Within PBEsol, LaOPb [P4/nmm, no. 129] is found to have a volume of 23.5 Å³/atom.
Within r2SCAN, AsCuPSr2 [Cmc21, no. 36] is found to have a volume of 26.4 Å³/atom.
Ca2CoO3 [Immm, no. 71] was studied in PBEsol, where its volume equals 11.9 Å³/atom. Measurements on Ca2CoO3 (Cm) find a volume of 19.71 Å³/atom (diffraction).
AmCl3 [P63/m] was studied in PBEsol, where its volume equals 23.9 Å³/atom. When it is measured, the volume is 24.86 Å³/atom (diffraction).